Relaxed structures from a DFT study of vanadium (V, which isn't a vacancy) on Mg's site in MgAl2O4 (Fd-3m)

They can include metastable forms and reference structures, such as a clean host or a free molecule. Learned potentials proposed many of the starting structures, and made any amorphous part.

A periodic cell (Al52Mg25O104V, charge +1, atomic moments summing to 1.9 μB), relaxed in r2SCAN:
182
Lattice="12.1271 4.0424 0 4.0424 0 12.1271 0 -12.1271 4.0424" pbc="T T T"
Mg 9.102 1.01 1.009
O 1.91 -2.127 1.908
O 10.003 -2.14 1.917
O 4.148 0.112 1.907
O 12.239 0.102 1.909
Al 2.026 -4.052 2.023
Al 8.089 -2.026 2.022
Al 6.076 -0.006 2.023
Al 12.13 1.989 2.018
O 3.932 -4.151 2.131
O 6.176 -1.912 2.13
O 7.984 -0.111 2.131
O 10.231 2.145 2.122
Mg 7.066 -5.052 3.031
Mg 3.04 -1.018 3.04
Mg 11.115 -1.011 3.032
O 6.168 -8.196 3.934
O 3.93 -5.955 3.933
O 10.229 -4.166 3.94
O 2.129 -4.148 3.931
O 7.981 -1.911 3.931
O 6.177 -0.108 3.929
O 12.026 2.145 3.917
Al 8.075 -8.088 4.038
Al 2.025 -6.055 4.04
Al 10.075 -6.065 4.044
O 12.038 -5.974 3.953
Al 4.045 -4.043 4.044
Al 12.129 -4.012 4.045
Al 6.068 -2.022 4.044
Al 8.09 0.002 4.041
Al 10.109 2.023 4.041
O 1.908 0.114 4.148
O 10.004 0.117 4.147
O 8.203 1.917 4.145
O 4.149 -10.22 4.154
O 1.909 -7.98 4.155
O 10.001 -7.972 4.155
O 8.187 -6.174 4.154
O 5.954 -3.932 4.153
O 4.156 -2.133 4.155
O 12.238 -2.125 4.155
Mg 5.053 1.01 5.047
V 1.011 -11.117 5.052
Mg 5.049 -7.074 5.054
Mg 9.096 -3.034 5.053
Mg 13.136 1.014 5.052
O 8.198 0.114 5.948
O 10.003 1.918 5.948
O 5.961 -10.219 5.95
O 8.188 -7.972 5.952
O 1.91 -6.166 5.953
O 10.001 -6.176 5.951
O 4.152 -3.93 5.954
O 12.238 -3.937 5.952
O 5.954 -2.13 5.953
Al 4.073 -10.109 6.061
Al 2.018 -8.054 6.062
Al 10.076 -8.083 6.062
Al 8.075 -6.058 6.068
Al 6.062 -4.04 6.064
Al 4.044 -2.022 6.065
Al 12.122 -2.012 6.069
Al 2.023 -0.004 6.073
Al 10.107 0.004 6.062
Al 8.089 2.023 6.058
O 2.111 -10.016 6.153
O 3.918 -8.209 6.165
O 12.038 -8.175 6.153
O 6.169 -5.954 6.175
O 7.976 -4.152 6.176
O 2.13 -1.909 6.171
O 10.215 -1.91 6.173
O 3.932 -0.108 6.169
O 12.016 -0.106 6.173
Mg 7.074 -9.096 7.074
Mg 3.032 -5.045 7.075
Mg 11.105 -5.042 7.085
Mg 7.078 -1.009 7.064
O 3.919 -10.005 7.96
O 2.122 -8.208 7.961
O 10.229 -8.187 7.961
O 7.974 -5.955 7.976
O 6.171 -4.153 7.976
O 3.933 -1.91 7.977
O 12.014 -1.912 7.975
O 10.214 -0.108 7.973
Al 2.019 -10.107 8.115
Al 4.04 -8.086 8.082
Al 12.128 -8.082 8.115
Al 6.06 -6.065 8.084
Al 8.079 -4.039 8.09
Al 10.101 -2.016 8.088
Al 4.04 -0.005 8.075
Al 12.127 0.002 8.087
Al 14.147 2.019 8.084
O 5.947 -7.981 8.187
O 4.145 -6.179 8.188
O 12.239 -6.175 8.19
O 9.989 -3.926 8.201
O 8.187 -2.124 8.201
O 5.954 0.111 8.186
O 14.038 0.11 8.195
O 12.237 1.912 8.197
Mg 9.097 -7.074 9.095
Mg 5.053 -3.031 9.097
Mg 13.137 -3.032 9.093
Mg 9.093 1.01 9.095
O 4.146 -7.983 9.987
O 12.237 -7.973 10.003
O 5.949 -6.179 9.992
O 14.036 -6.176 10.002
O 8.187 -3.927 10.003
O 9.99 -2.124 10.003
O 4.156 0.112 9.999
O 12.237 0.109 9.996
O 14.036 1.908 9.994
Al 6.061 -8.086 10.1
Al 4.041 -6.069 10.101
Al 12.121 -6.058 10.115
Al 10.102 -4.037 10.111
Al 8.083 -2.019 10.108
Al 6.063 0.001 10.074
Al 14.147 -0.004 10.104
Al 12.126 2.019 10.104
O 6.175 -9.996 10.207
O 7.974 -8.195 10.211
O 10.215 -5.951 10.215
O 3.933 -4.156 10.215
O 12.018 -4.151 10.217
O 6.165 -1.898 10.229
O 14.259 -1.916 10.217
O 7.962 -0.102 10.229
O 10.214 2.13 10.216
Mg 3.032 -9.095 11.116
Mg 11.116 -9.096 11.124
Mg 7.072 -5.063 11.112
Mg 11.126 -1.015 11.118
Mg 15.151 3.024 11.108
O 7.975 -9.997 12.014
O 6.171 -8.198 12.013
O 14.258 -8.193 12.022
O 3.933 -5.962 12.015
O 12.017 -5.952 12.021
O 10.216 -4.151 12.019
O 7.962 -1.899 12.025
O 6.153 -0.091 12.037
O 14.262 -0.114 12.018
O 12.023 2.132 12.018
Al 6.069 -10.104 12.115
Al 8.086 -8.083 12.122
Al 10.103 -6.063 12.129
Al 4.04 -4.054 12.121
Al 12.129 -4.043 12.131
Al 6.063 -2.054 12.127
Al 14.15 -2.027 12.129
Al 8.116 0 12.127
Al 10.116 2.023 12.121
O 4.154 -10.219 12.23
O 9.996 -7.974 12.237
O 8.193 -6.174 12.236
O 5.954 -3.942 12.237
O 14.044 -3.94 12.244
O 4.156 -2.128 12.239
O 12.242 -2.135 12.241
O 10.005 0.111 12.237
Mg 5.054 -7.08 13.138
Mg 13.137 -7.072 13.141
Mg 9.095 -3.03 13.137
O 5.952 -10.22 14.042
O 8.195 -7.973 14.034
O 9.994 -6.174 14.039
O 12.242 -3.939 14.045
Al 4.045 -10.109 14.118
Al 10.106 -8.084 14.146
Al 8.086 -6.063 14.146
Al 14.149 -4.045 14.15
O 3.941 -8.21 14.272
O 12.019 -8.194 14.26
O 6.171 -5.958 14.259
O 14.272 -5.962 14.272
Mg 7.082 -9.088 15.151

A periodic cell (Al52Mg25O104V, charge -1, atomic moments summing to 3.2 μB), relaxed in r2SCAN:
182
Lattice="12.1271 4.0424 0 4.0424 0 12.1271 0 -12.1271 4.0424" pbc="T T T"
Al 6.077 2.013 0.003
Mg 9.088 1.007 1.009
O 1.913 -2.151 1.907
O 9.982 -2.12 1.897
O 4.182 0.106 1.916
O 12.231 0.112 1.907
Al 2.015 -4.041 2.02
Al 8.077 -2.018 2.017
Al 6.072 0 2.025
Al 12.125 2.044 2.015
O 3.931 -4.16 2.132
O 6.174 -1.913 2.134
O 7.977 -0.112 2.136
O 10.196 2.118 2.132
Mg 7.056 -5.046 3.018
Mg 3 -0.978 3
Mg 11.102 -1.002 3.023
O 6.174 -8.199 3.935
O 3.93 -5.939 3.939
O 11.861 -5.883 3.863
O 2.126 -4.146 3.934
O 10.168 -4.11 3.908
O 7.965 -1.91 3.933
O 6.176 -0.112 3.938
O 12.008 2.12 3.943
Al 8.074 -8.086 4.041
Al 2.013 -6.047 4.05
Al 10.045 -6.042 4.019
Al 4.035 -4.03 4.036
Al 12.103 -4.017 4.025
Al 6.052 -2.016 4.04
Al 8.083 -0.002 4.047
Al 10.104 2.024 4.039
O 9.964 -7.967 4.141
O 8.16 -6.168 4.145
O 5.946 -3.926 4.15
O 4.136 -2.116 4.141
O 4.212 -10.225 4.161
O 1.901 -7.912 4.155
O 12.219 -2.109 4.155
O 1.913 0.111 4.176
O 9.989 0.108 4.158
O 8.191 1.907 4.161
V 1.108 -10.933 4.868
Mg 5.052 -7.071 5.043
Mg 9.081 -3.018 5.06
Mg 5.061 1 5.067
Mg 13.133 1.013 5.054
O 9.961 -6.165 5.944
O 12.237 -3.929 5.947
O 5.978 -10.22 5.965
O 8.183 -7.974 5.951
O 1.906 -6.159 5.967
O 4.146 -3.926 5.951
O 5.947 -2.13 5.95
O 8.192 0.106 5.959
O 9.992 1.908 5.958
Al 4.066 -10.103 6.078
Al 2.034 -8.084 6.069
Al 10.112 -8.081 6.058
Al 8.07 -6.067 6.062
Al 6.056 -4.04 6.062
Al 4.033 -2.018 6.056
Al 12.128 -2.019 6.064
Al 10.105 0.001 6.066
Al 14.14 4.039 6.067
O 3.956 -8.174 6.185
O 11.974 -8.222 6.2
O 6.163 -5.949 6.172
O 7.964 -4.151 6.168
O 2.125 -1.915 6.179
O 10.216 -1.91 6.173
O 3.928 -0.114 6.177
O 12.016 -0.106 6.177
O 2.217 -9.965 6.274
Mg 11.134 -5.085 7.047
Mg 7.078 -9.09 7.086
Mg 3.034 -5.049 7.079
Mg 7.076 -1.022 7.076
O 3.973 -9.979 8.015
O 2.144 -8.172 7.999
O 10.195 -8.198 7.986
O 7.968 -5.954 7.972
O 6.173 -4.149 7.971
O 3.928 -1.914 7.972
O 12.018 -1.909 7.974
O 10.216 -0.111 7.976
Al 2.04 -10.101 8.107
Al 4.05 -8.079 8.093
Al 12.126 -8.081 8.062
Al 6.062 -6.056 8.087
Al 8.091 -4.049 8.074
Al 10.112 -2.031 8.076
Al 4.041 -0.003 8.086
Al 12.125 0.002 8.084
Al 14.148 2.023 8.09
O 5.963 -7.961 8.204
O 4.157 -6.163 8.202
O 12.242 -6.171 8.21
O 10.007 -3.949 8.177
O 8.206 -2.144 8.184
O 5.949 0.096 8.181
O 14.038 0.115 8.197
O 12.236 1.914 8.193
Mg 9.085 -7.075 9.096
Mg 5.049 -3.034 9.089
Mg 13.133 -3.028 9.1
Mg 9.098 1.018 9.091
O 4.158 -7.96 10.005
O 12.23 -7.977 9.998
O 5.957 -6.163 10
O 14.035 -6.174 10.011
O 8.203 -3.946 9.98
O 10.006 -2.147 9.979
O 4.153 0.114 9.997
O 12.239 0.113 9.992
O 14.044 1.922 10.003
Al 8.085 -10.104 10.108
Al 6.067 -8.078 10.109
Al 4.042 -6.055 10.11
Al 12.121 -6.071 10.105
Al 10.107 -4.056 10.093
Al 8.094 -2.031 10.099
Al 6.079 -0.006 10.104
Al 14.15 0.01 10.107
Al 12.131 2.027 10.104
O 6.175 -9.994 10.215
O 7.974 -8.193 10.224
O 10.207 -5.962 10.216
O 12.013 -4.157 10.213
O 3.931 -4.148 10.215
O 6.19 -1.935 10.191
O 14.254 -1.902 10.212
O 8.001 -0.123 10.194
O 10.225 2.123 10.213
Mg 3.026 -9.082 11.113
Mg 11.108 -9.094 11.116
Mg 7.086 -5.053 11.118
Mg 11.114 -1.016 11.1
Mg 15.17 3.051 11.141
O 7.973 -10.002 12.01
O 6.165 -8.194 12.011
O 14.255 -8.2 12.018
O 12.004 -5.958 12.014
O 3.927 -5.949 12.016
O 10.208 -4.162 12.012
O 8.018 -1.951 11.997
O 6.263 -0.212 11.986
O 14.251 -0.106 12.013
O 12.02 2.129 12.012
Al 6.056 -10.113 12.113
Al 8.069 -8.098 12.147
Al 10.096 -6.071 12.128
Al 4.038 -4.039 12.129
Al 12.116 -4.042 12.119
Al 6.085 -2.044 12.12
Al 14.14 -2.014 12.119
Al 8.11 -0.015 12.124
O 4.136 -10.22 12.218
O 9.982 -7.982 12.247
O 8.186 -6.186 12.249
O 5.954 -3.945 12.233
O 14.024 -3.92 12.223
O 4.158 -2.144 12.23
O 12.227 -2.128 12.228
O 10.021 0.097 12.241
Mg 5.058 -7.065 13.132
Mg 13.119 -7.085 13.124
Mg 9.105 -3.046 13.148
O 5.945 -10.22 13.977
O 9.98 -6.186 14.041
O 12.216 -3.923 14.024
Al 4.02 -10.09 14.125
O 8.162 -8.004 14.067
Al 14.131 -4.032 14.134
O 3.915 -8.168 14.23
Al 10.083 -8.1 14.159
Al 8.068 -6.082 14.162
O 14.212 -5.932 14.214
O 12.004 -8.195 14.255
O 6.164 -5.943 14.261
Mg 6.992 -9.176 15.241

A periodic cell (Al52Mg25O104V, atomic moments summing to 2.7 μB), relaxed in r2SCAN:
182
Lattice="12.1271 4.0424 0 4.0424 0 12.1271 0 -12.1271 4.0424" pbc="T T T"
Mg 9.086 1.003 1.005
O 1.909 -2.133 1.911
O 9.992 -2.13 1.911
O 4.141 0.117 1.913
O 12.238 0.098 1.914
Al 2.024 -4.043 2.023
Al 8.082 -2.022 2.02
Al 6.061 -0.002 2.023
Al 12.114 1.999 2.02
O 3.935 -4.153 2.132
O 6.168 -1.912 2.131
O 7.97 -0.113 2.132
O 10.195 2.109 2.138
Mg 7.074 -5.052 3.03
Mg 3.037 -1.022 3.035
Mg 11.112 -1.013 3.034
O 6.171 -8.197 3.932
O 3.935 -5.953 3.932
O 11.987 -5.934 3.903
O 2.134 -4.153 3.933
O 10.209 -4.146 3.93
O 7.972 -1.913 3.932
O 6.171 -0.111 3.933
O 12.012 2.12 3.939
Al 8.08 -8.085 4.042
Al 2.024 -6.062 4.041
Al 10.094 -6.065 4.037
Al 4.045 -4.045 4.044
Al 12.126 -4.034 4.041
Al 6.064 -2.023 4.043
Al 8.083 -0.003 4.044
Al 10.1 2.013 4.046
O 1.913 0.117 4.138
O 4.149 -10.214 4.158
O 1.916 -7.971 4.159
O 9.981 -7.977 4.152
O 8.187 -6.172 4.154
O 5.955 -3.933 4.154
O 4.155 -2.135 4.155
O 12.239 -2.127 4.155
O 9.993 0.104 4.157
O 8.191 1.907 4.159
Mg 5.065 -7.062 5.05
V 1.04 -11.1 5.09
Mg 9.095 -3.028 5.053
Mg 5.062 1.01 5.062
Mg 13.139 1.005 5.054
O 5.961 -10.216 5.955
O 8.185 -7.975 5.955
O 1.915 -6.16 5.956
O 9.997 -6.178 5.952
O 4.155 -3.933 5.955
O 12.245 -3.93 5.958
O 5.955 -2.131 5.954
O 8.193 0.107 5.957
O 9.995 1.908 5.957
Al 4.072 -10.085 6.077
Al 10.087 -8.099 6.062
Al 2.041 -8.049 6.08
Al 8.086 -6.062 6.065
Al 6.068 -4.041 6.066
Al 4.044 -2.023 6.064
Al 12.128 -2.019 6.066
Al 2.022 -0.003 6.059
Al 10.106 -0.002 6.067
Al 8.085 2.02 6.068
O 2.192 -9.92 6.225
O 3.96 -8.167 6.188
O 11.971 -8.247 6.183
O 6.179 -5.949 6.177
O 7.98 -4.15 6.174
O 2.131 -1.911 6.17
O 10.218 -1.912 6.175
O 3.932 -0.111 6.169
O 12.018 -0.11 6.176
Mg 7.076 -9.095 7.083
Mg 11.115 -5.051 7.071
Mg 3.038 -5.048 7.082
Mg 7.077 -1.015 7.076
O 3.954 -9.982 7.994
O 2.147 -8.17 7.998
O 10.208 -8.203 7.98
O 7.98 -5.951 7.975
O 6.179 -4.15 7.975
O 3.932 -1.911 7.97
O 12.02 -1.908 7.976
O 10.218 -0.11 7.977
Al 2.038 -10.086 8.109
Al 4.057 -8.07 8.097
Al 12.121 -8.093 8.089
Al 6.071 -6.058 8.089
Al 8.09 -4.042 8.084
Al 10.11 -2.021 8.085
Al 4.042 0.001 8.08
Al 12.13 0.003 8.087
Al 14.151 2.025 8.088
O 5.965 -7.968 8.204
O 4.162 -6.163 8.203
O 12.244 -6.174 8.185
O 10.001 -3.932 8.194
O 8.201 -2.133 8.192
O 5.955 0.11 8.187
O 14.042 0.114 8.198
O 12.24 1.915 8.197
Mg 9.094 -7.075 9.096
Mg 5.049 -3.036 9.09
Mg 13.136 -3.021 9.105
Mg 9.097 1.01 9.094
O 4.16 -7.968 10.004
O 12.239 -7.976 9.993
O 5.96 -6.17 10.002
O 14.04 -6.174 10.001
O 8.202 -3.936 9.994
O 10.002 -2.134 9.995
O 4.151 0.109 9.982
O 12.239 0.113 9.999
O 14.045 1.919 10.002
Al 6.07 -8.081 10.113
Al 4.046 -6.059 10.111
Al 12.127 -6.065 10.104
Al 10.109 -4.045 10.104
Al 8.089 -2.026 10.102
Al 6.062 -0.011 10.091
Al 14.152 0.006 10.11
Al 12.132 2.024 10.108
O 6.177 -9.993 10.22
O 7.979 -8.194 10.22
O 10.219 -5.957 10.213
O 3.935 -4.152 10.218
O 12.02 -4.156 10.214
O 6.181 -1.929 10.199
O 14.26 -1.907 10.219
O 7.981 -0.115 10.21
O 10.215 2.129 10.216
Mg 3.034 -9.088 11.118
Mg 11.117 -9.098 11.116
Mg 7.081 -5.052 11.117
Mg 11.116 -1.009 11.115
Mg 15.177 3.047 11.135
O 7.977 -9.996 12.02
O 6.177 -8.193 12.022
O 14.257 -8.194 12.011
O 3.932 -5.954 12.02
O 12.018 -5.956 12.014
O 10.218 -4.156 12.015
O 7.982 -1.92 12.012
O 6.186 -0.155 11.978
O 14.257 -0.112 12.02
O 12.013 2.13 12.016
Al 6.066 -10.105 12.129
Al 8.087 -8.085 12.129
Al 10.108 -6.066 12.127
Al 4.042 -4.049 12.129
Al 12.127 -4.044 12.126
Al 6.062 -2.039 12.118
Al 14.147 -2.02 12.127
Al 8.091 -0.006 12.123
Al 10.106 2.02 12.125
O 4.154 -10.214 12.23
O 9.998 -7.977 12.238
O 8.198 -6.174 12.238
O 5.957 -3.941 12.24
O 14.036 -3.93 12.234
O 4.151 -2.15 12.237
O 12.234 -2.131 12.236
O 9.995 0.11 12.239
Mg 5.056 -7.071 13.137
Mg 13.136 -7.079 13.135
Mg 9.098 -3.037 13.136
O 5.953 -10.218 14.038
O 8.195 -7.975 14.039
O 9.997 -6.175 14.039
O 12.233 -3.932 14.036
Al 4.038 -10.106 14.137
Al 10.105 -8.087 14.148
Al 8.087 -6.064 14.149
Al 14.146 -4.04 14.146
O 14.248 -5.949 14.248
O 3.931 -8.188 14.252
O 12.014 -8.194 14.259
O 6.176 -5.954 14.259
Mg 7.072 -9.094 15.159

A periodic cell (Al52Mg25O104V, charge +2, atomic moments summing to 0.9 μB), relaxed in r2SCAN:
182
Lattice="12.1271 4.0424 0 4.0424 0 12.1271 0 -12.1271 4.0424" pbc="T T T"
Mg 9.109 1.009 1.006
O 10.014 -2.157 1.925
O 1.907 -2.138 1.902
O 4.148 0.11 1.906
O 12.241 0.085 1.905
Al 2.031 -4.068 2.024
Al 8.097 -2.034 2.03
Al 6.092 -0.013 2.027
Al 12.136 1.947 2.01
O 3.93 -4.158 2.13
O 6.181 -1.915 2.13
O 7.996 -0.115 2.129
O 10.256 2.162 2.105
Mg 7.057 -5.055 3.032
Mg 3.04 -1.028 3.04
Mg 11.112 -1.014 3.032
O 6.164 -8.204 3.936
O 3.928 -5.955 3.935
O 2.129 -4.146 3.928
O 7.987 -1.913 3.934
O 6.183 -0.107 3.925
O 12.043 2.161 3.892
Al 8.066 -8.089 4.036
Al 2.029 -6.044 4.042
O 12.1 -6.015 4.016
O 10.254 -4.187 3.959
Al 4.049 -4.041 4.045
Al 6.072 -2.024 4.045
Al 8.099 0.001 4.037
Al 10.117 2.025 4.034
Al 10.047 -6.068 4.059
Al 12.135 -3.975 4.055
O 1.905 0.114 4.143
O 10.016 0.126 4.142
O 8.218 1.922 4.133
O 4.144 -10.23 4.156
O 1.905 -7.977 4.162
O 10.006 -7.968 4.157
O 8.181 -6.174 4.158
O 5.955 -3.932 4.155
O 4.159 -2.131 4.152
O 12.239 -2.114 4.161
Mg 5.046 1.006 5.035
V 1.012 -11.121 5.051
Mg 5.044 -7.079 5.054
Mg 9.099 -3.038 5.057
Mg 13.138 1.017 5.053
O 5.967 -10.224 5.949
O 8.207 0.121 5.94
O 10.011 1.928 5.936
Al 4.1 -10.117 6.049
Al 10.049 -8.081 6.05
O 8.183 -7.974 5.95
O 1.907 -6.155 5.957
O 10.004 -6.179 5.954
O 4.151 -3.929 5.953
O 12.238 -3.931 5.955
O 5.957 -2.129 5.953
O 2.047 -10.059 6.091
O 3.893 -8.233 6.148
O 12.1 -8.139 6.09
Al 2.01 -8.017 6.059
Al 8.063 -6.057 6.075
Al 6.059 -4.039 6.066
Al 4.047 -2.025 6.061
Al 12.116 -1.996 6.078
Al 10.11 0.011 6.064
Al 8.093 2.026 6.05
Al 14.151 4.034 6.083
O 6.163 -5.957 6.174
O 7.976 -4.154 6.18
O 2.13 -1.907 6.175
O 10.212 -1.907 6.175
O 3.928 -0.107 6.166
O 12.016 -0.098 6.177
Mg 7.076 -9.1 7.074
Mg 3.034 -5.036 7.078
Mg 11.097 -5.033 7.094
Mg 7.085 -1.007 7.052
O 3.887 -10.024 7.929
O 2.104 -8.233 7.938
O 10.259 -8.175 7.93
O 7.972 -5.959 7.977
O 6.167 -4.155 7.98
O 3.935 -1.908 7.976
O 12.011 -1.911 7.979
O 10.208 -0.104 7.979
Al 2.004 -10.114 8.142
Al 4.032 -8.094 8.073
Al 12.139 -8.083 8.143
Al 6.053 -6.07 8.08
Al 8.073 -4.038 8.095
Al 10.095 -2.01 8.094
Al 4.04 -0.009 8.067
Al 12.124 0.005 8.094
Al 14.148 2.014 8.09
O 5.934 -7.992 8.173
O 4.134 -6.194 8.179
O 12.236 -6.181 8.189
O 9.982 -3.92 8.21
O 8.178 -2.116 8.212
O 5.955 0.108 8.178
O 14.037 0.108 8.199
O 12.24 1.911 8.202
Mg 9.105 -7.079 9.088
Mg 5.05 -3.032 9.099
Mg 13.133 -3.038 9.09
Mg 9.086 1.009 9.105
O 4.138 -7.999 9.971
O 12.237 -7.977 10.009
O 5.94 -6.193 9.982
O 14.032 -6.178 10.008
O 8.178 -3.922 10.012
O 9.979 -2.119 10.015
Al 6.054 0.001 10.045
O 4.16 0.114 10.005
O 12.239 0.105 10.002
O 14.041 1.902 10
Al 6.059 -8.095 10.09
Al 4.034 -6.082 10.096
Al 12.115 -6.059 10.129
Al 10.099 -4.037 10.119
Al 8.077 -2.02 10.114
Al 14.147 -0.012 10.105
Al 12.132 2.015 10.105
O 6.174 -10.002 10.193
O 7.975 -8.197 10.203
O 10.214 -5.954 10.217
O 3.935 -4.167 10.214
O 12.018 -4.155 10.221
O 14.256 -1.928 10.216
O 10.217 2.125 10.221
O 6.15 -1.882 10.252
O 7.933 -0.092 10.26
Mg 3.032 -9.097 11.116
Mg 11.116 -9.1 11.135
Mg 7.07 -5.085 11.103
Mg 11.141 -1.026 11.124
Mg 15.151 3.016 11.108
O 7.975 -10.002 12.008
O 6.169 -8.206 12.006
O 14.263 -8.193 12.027
O 3.934 -5.982 12.014
O 12.018 -5.959 12.03
O 10.215 -4.153 12.025
O 7.938 -1.884 12.041
O 14.265 -0.126 12.022
O 12.026 2.133 12.021
Al 6.075 -10.105 12.099
Al 8.086 -8.087 12.119
Al 10.101 -6.067 12.133
Al 4.038 -4.079 12.115
Al 12.129 -4.053 12.139
Al 6.057 -2.099 12.131
Al 14.154 -2.041 12.131
O 6.091 -0.056 12.098
Al 8.147 -0.004 12.14
Al 10.124 2.019 12.119
O 4.159 -10.22 12.225
O 9.994 -7.978 12.238
O 8.191 -6.18 12.236
O 5.953 -3.963 12.234
O 4.158 -2.142 12.238
O 10.015 0.103 12.24
O 14.05 -3.957 12.258
O 12.251 -2.15 12.251
Mg 5.058 -7.091 13.141
Mg 9.092 -3.033 13.141
Mg 13.144 -7.075 13.153
O 5.953 -10.226 14.044
O 8.192 -7.981 14.033
O 9.992 -6.18 14.041
Al 4.059 -10.114 14.091
Al 10.102 -8.088 14.144
Al 8.088 -6.071 14.146
O 12.255 -3.952 14.057
Al 14.157 -4.054 14.159
O 3.958 -8.232 14.3
O 12.018 -8.195 14.266
O 6.171 -5.966 14.264
O 14.304 -5.979 14.305
Mg 7.084 -9.085 15.152

A periodic cell (Al24Mg11O48V, charge +3), relaxed in HSE06:
84
Lattice="-8.0847 -4.0424 4.0424 -4.0424 4.0424 8.0847 -4.0424 8.0847 -4.0424" pbc="T T T"
Al -4.023 5.937 -2.033
O -5.889 6.21 -1.949
O -4.103 6.225 -0.172
O -5.894 8.002 -0.164
Al -2.116 1.993 0.015
O -10.128 4.054 0.029
Al -7.98 4.063 0.006
Al -6.024 6.083 -0.028
O -3.954 1.895 0.121
O -6.131 4.18 0.09
O -7.952 5.966 0.094
Mg -7.088 1.008 1.029
V -11.112 5.05 1.01
Mg -7.073 9.095 0.999
O -3.961 0.106 1.912
O -10.212 1.868 1.912
O -2.127 1.891 1.9
O -7.965 4.18 1.886
O -6.128 5.97 1.873
Al -2.121 0.005 2.004
Al -4.064 2.022 2.026
Al -6.028 4.046 2.014
O -12.095 4.059 1.997
O -10.128 6.047 1.99
Al -7.978 6.06 1.993
O -5.965 2.146 2.125
O -4.137 3.929 2.106
O -8.239 7.926 2.098
O -8.168 -0.175 2.181
Mg -5.073 -1.003 3.025
Mg -9.098 3.059 3.025
Mg -5.026 7.048 3.028
O -4.154 2.132 3.926
O -5.941 3.96 3.913
O -8.25 6.135 3.873
O -10.025 7.926 3.883
O -9.941 -0.175 3.955
Al -8.072 0.112 4.05
Al -6.06 2.061 4.028
Al -4.038 4.032 4.008
Al -8.098 8.034 4.024
O -8.057 -2.053 4.065
O -7.977 1.957 4.146
Al -12.116 4.064 4.141
Al -10.129 6.061 4.147
O -6.186 0.124 4.157
O -10.236 4.18 4.158
O -12.028 5.966 4.172
O -6.176 8.12 4.16
O -7.967 9.952 4.156
Mg -11.093 1.008 5.034
Mg -7.072 5.05 5.05
Mg -11.123 9.095 5.05
O -7.965 0.123 5.936
O -6.178 1.955 5.945
O -3.915 4.149 5.95
O -7.963 8.119 5.947
Al -6.077 0.113 6.045
O -12.032 4.18 5.99
O -10.25 5.97 5.996
Al -8.094 2.061 6.062
Al -10.108 4.045 6.095
Al -12.151 6.082 6.1
Al -6.042 8.025 6.08
O -9.997 2.146 6.158
O -8.209 3.96 6.181
O -5.895 6.121 6.227
O -14.072 6.21 6.233
O -12.288 8.002 6.228
Mg -9.097 -1.004 7.049
Mg -5.048 3.035 7.075
Mg -9.094 7.047 7.097
O -8.196 2.132 7.969
O -10.016 3.928 7.986
O -12.295 6.225 8.019
Al -10.097 2.022 8.059
Al -8.113 4.033 8.085
Al -14.156 5.939 8.1
O -10.211 0.106 8.161
O -12.002 1.895 8.168
O -6.172 4.15 8.208
Al -10.118 0.005 10
O -10.222 1.89 9.996
Al -12.107 1.993 10.006

A periodic cell (Al24Mg11O48V, charge +2, net moment 1 μB), relaxed in HSE06:
84
Lattice="-8.0847 -4.0424 4.0424 -4.0424 4.0424 8.0847 -4.0424 8.0847 -4.0424" pbc="T T T"
Al -4.03 5.978 -2.031
O -5.912 6.192 -1.937
O -4.122 6.201 -0.153
O -5.91 7.989 -0.153
Al -2.074 2.005 0.016
O -10.088 3.992 -0.014
Al -8.027 4.05 0.011
Al -6.04 6.07 -0.019
O -3.939 1.901 0.118
O -6.155 4.165 0.098
O -7.965 5.958 0.096
Mg -7.085 1.008 1.024
V -11.118 5.049 1.008
Mg -7.071 9.088 1.002
O -3.942 0.108 1.91
O -10.214 1.879 1.912
O -2.123 1.897 1.907
O -7.975 4.167 1.898
O -6.152 5.963 1.885
Al -2.077 0 2.003
Al -4.053 2.023 2.025
O -12.141 3.992 2.039
Al -6.043 4.043 2.017
O -10.09 6.105 2.036
Al -8.026 6.058 1.996
O -5.96 2.14 2.129
O -4.143 3.931 2.118
O -8.227 7.939 2.109
O -8.178 -0.152 2.166
Mg -5.061 -1 3.023
Mg -9.095 3.04 3.032
Mg -5.036 7.053 3.029
O -9.96 -0.152 3.949
O -4.152 2.131 3.93
O -5.948 3.949 3.922
O -8.24 6.146 3.887
O -10.018 7.939 3.899
O -8.102 -1.986 4.025
Al -6.061 2.044 4.034
Al -4.042 4.037 4.025
Al -8.096 8.05 4.03
Al -8.076 0.069 4.05
Al -12.116 4.05 4.099
Al -10.13 6.059 4.101
O -6.181 0.118 4.154
O -7.975 1.935 4.151
O -10.229 4.167 4.151
O -12.03 5.958 4.16
O -6.177 8.142 4.158
O -7.973 9.963 4.153
Mg -11.103 1.008 5.041
Mg -7.075 5.056 5.051
Mg -11.125 9.088 5.055
O -7.972 0.118 5.945
O -6.179 1.933 5.948
O -7.968 8.141 5.949
Al -6.076 0.07 6.05
O -12.028 4.165 5.972
O -3.926 4.151 5.959
O -10.241 5.963 5.975
Al -8.092 2.044 6.065
Al -10.109 4.043 6.083
Al -12.146 6.07 6.086
Al -6.05 8.044 6.077
O -9.998 2.139 6.166
O -8.204 3.949 6.178
O -5.911 6.138 6.215
O -14.063 6.193 6.214
O -12.28 7.989 6.217
Mg -9.103 -1 7.065
Mg -5.055 3.025 7.072
Mg -9.098 7.053 7.091
O -8.196 2.131 7.974
O -10.008 3.931 7.983
O -12.28 6.201 8.004
Al -10.101 2.023 8.073
Al -8.101 4.036 8.084
Al -14.158 5.978 8.096
O -10.216 0.108 8.184
O -12.008 1.901 8.187
O -6.167 4.151 8.2
O -10.219 1.897 10.003
Al -10.123 0 10.05
Al -12.11 2.005 10.052
